First-principles data

FeCo2B4 (space group Immm) was studied in HISS, where its calculated band-gap energy equals 0.0 eV.
Within hybrid DFT (HSE06), a (11-20) slab of As1 Cu1 Mg1 (film thickness ~8 Å, plane indexed on the ordered lattice, Cd replacing the outermost Mg atoms) is found to have a calculated band-gap energy of 0.7 eV.
Within BEEF-vdW, a 2D form of Pt1 S1 Se1 (space group C2/m, No. 12) (4-layer-thick film) is found to have a calculated band-gap energy of 0.6 eV.
Ga2 Mo1 Nb2 (101) (space group P4/mbm, No. 127) (9.3 Å thick layer) was studied in hybrid DFT (HSE06), where its calculated band-gap energy equals 0.0 eV.
Co2 Ni8 Zn1 (100) (space group C2/m, No. 12) (12.2 Å thick layer) was studied in HISS, where its calculated band-gap energy equals 0.0 eV.
Bi1 Ga1 O6 Te1 (11-20) (space group P312, No. 149) (7.8 Å thick layer) was studied in hybrid DFT (HSE06), where its calculated band-gap energy equals 3.5 eV. In experiments on bulk Bi1 Ga1 O6 Te1 (P312), the band gap is 3.49 eV (298 K, UV-vis diffuse reflectance).
Cu4 Ir1 Ni1 (110) (space group P4/mmm, No. 123) (9.2 Å thick layer) was studied in BEEF-vdW, where its calculated band-gap energy equals 0.0 eV.
Within hybrid DFT (HSE06), SrCaGeO4 (space group Cmcm) is found to have a calculated band-gap energy of 4.8 eV.
Co1 Ge1 U1 (010) (space group Pnma, No. 62) (4.3 Å thick layer) was studied in rVV10, where its calculated band-gap energy equals 0.0 eV. In experiments on bulk Co1 Ge1 U1 (Pnma), the band gap is 0 eV (a metal, no gap).
Tl2Cu2HfS4 (space group C2/m) was studied in hybrid DFT (HSE06), where its calculated band-gap energy equals 1.2 eV.
Within DFT-PBEsol, a (100) film of RhPdAs (about 8 Å thick (on the ordered crystal's own axes), with Ir for the outermost Rh) is found to have a calculated band-gap energy of 0.0 eV.
Within hybrid DFT (HSE06), a (10-10) slab of Ca1 Hg1 Sn1 (ca. 8 Å thick) is found to have a calculated band-gap energy of 0.0 eV.
Within hybrid DFT (HSE06), Ag1 Ga1 Te2 (space group P21/c, No. 14) is found to have a calculated band-gap energy of 1.3 eV. In experiments on Ag1 Ga1 Te2 (chalcopyrite, I-42d), the band gap is 1.32 eV (direct).
Within PBEsol+DMFT, Co8 N1 (111) (space group Fm-3m, No. 225) (16.4 Å thick layer) is found to have a calculated band-gap energy of 0.0 eV.
Ca1 Co1 Ru1 Si2 (100) (space group I-4m2, No. 119) (10.0 Å thick layer) was studied in WC, where its calculated band-gap energy equals 0.0 eV.
BaTa2S6 (space group C2/m) was studied in DD-RSH-CAM, where its calculated band-gap energy equals 2.2 eV.